formula; space group; system; observed; method; remark; result
HfTiGe2O8; P2/c; 2 + 2 superlattice; -; DFT-r2SCAN; -; atomic volume 10 Å^3/atom
HfZrTi₂Ir₂; Imm2, orthorhombic; 1 + 1 superlattice; -; PBEsol+DMFT; -; calculated bandgap energy 0.0 eV
Fe₃AlSiGe; P4/mmm, tetragonal; 1 + 1 superlattice; -; HSE12; -; calculated bandgap energy 0.0 eV
YSn; Cmcm; -; -; DFT-PBEsol; -; atomic volume 27 Å^3/atom
Mg4Co2Zn3Cd3; R-3m; 1 + 1 superlattice; -; DFT-r2SCAN; doubtful; atomic volume 18 Å^3/atom
Na₂Cu₂BrClI₂; P3m1, trigonal; 2 + 2 superlattice; -; GW (G₀W₀@PBEsol); -; calculated bandgap energy 2.4 eV
Pb₂Bi₂S₅; -; ultrathin sheet; -; DFT-HSE06; -; calculated bandgap energy 1.4 eV
KErO₂; R3̄m, rhombohedral; -; volume 15.78 Å³/atom (diffraction); SevenNet-l3i5 (machine-learned potential); -; atomic volume 16 Å^3/atom
MoPt2-type WPt₂; -; -; -; WC; -; N(E) within ~0.4 eV of EF 0.528 states/eV per atom
VCo3; Pm-3m; -; -; DFT-HSE06; doubtful: it includes the strain energy of another functional's geometry; formation enthalpy 0.3 eV atom⁻¹
Ag₂B; P6₃/mmc, hexagonal; -; -; vdW-DF3-opt1; -; atomic volume 14 Å^3/atom
rocksalt AgBr; -; -; band gap 2.7 eV (indirect); HSE06@PBE; -; calculated bandgap energy 1.9 eV